First-principles data

Formula & Space group & Case & experiment & Method & Remark & Result \\
\hline
La2MoO6 & P2_1/c & Cr on the Mo site (Cr_{Mo}), sublattice concentration 1/4 & undoped La2MoO6 (I-42m): band gap = 3.65 eV (powder, absorption edge from reflection spectrum) & HSE & doubtful & theoretical maximum gap around the Fermi energy 2.369 eV \\
Sn4Sb3Te & Cmmm & I on the Te site (I_{Te}), sublattice concentration 1/4 & - & PBEsol+D3(BJ) & - & average DOS within approximately ±0.4 eV of the Fermi level 0.492 states/eV per atom \\
(100)-oriented Rb2MgCl2Br2 surface & I4/mmm & film thickness 5.0 Å & - & HSE & - & conduction band minimum below the vacuum level 1.57 eV \\
CsFeI2Br & C2/m & - & - & optB86b-vdW+U & - & magnetization M 0.80 μ_B/atom \\